DFT results

crystal; space group; case; measured; functional; remark; calculated E_g (direct) [eV]
trigonal Ag₂SeSrTe (112̄0); P3m1, #156; 6.8-Å-thick slab; -; r2SCAN; -; 1.509
Ga2AlAsSe3; Cm; -; -; HSE12; -; 1.698
GeSSe; P21/c; sheet, 1 layer; -; HSE06+D3; -; 3.397
Pb2SnS3; Pmmn; (001) surface, 11.8 Å film; -; r2SCAN; -; 1.549
orthorhombic Cu₂S₃Sn (100); Cmc2₁, #36; 5.7-Å-thick slab; -; r2SCAN; -; 1.298
tetragonal AgBiOSe (101); P4/nmm, #129; 7.3-Å-thick slab; -; PBEsol; -; 0.349
orthorhombic Br₃ClMgRb₂ (100); Immm, #71; 7.5-Å-thick slab; -; r2SCAN+D3(BJ); -; 4.518
cubic CoGaMnNb; F4̄3m, #216; -; -; HSE06; doubtful; 1.467
SbAlTe3; P-1; (100) surface, 8.1 Å film; -; SCAN+rVV10; -; 1.315
orthorhombic Cd₅S₃SeTe (010); Imm2, #44; 6.4-Å-thick slab; -; PBEsol; -; 1.100
rhombohedral AsOYZn (112̄0); R3̄m, #166; 3.9-Å-thick slab; bulk AsOYZn (P4/nmm): band gap = 1.9 eV (optical); SOGGA; -; 1.627
rhombohedral HSe₂V; R3m, #160; 2D sheet, 5L; -; LDA; -; 1.612
orthorhombic Ca₃Ge₂Sr (110); Pmc2₁, #26; 12.8-Å-thick slab; -; HSE06; -; 0.535
BRbS₂; -; film with its surfaces parallel to the (112̄0) planes, thickness ≈ 8 Å, Na substituted for the outermost Rb; -; sX-LDA; -; 3.513
tetragonal FSe₂SrY; P4/nmm, #129; -; -; r2SCAN; -; 0.158
tetragonal In₂SeSn (110); I4̄2d, #122; 9.0-Å-thick slab; -; SCAN; -; 0.720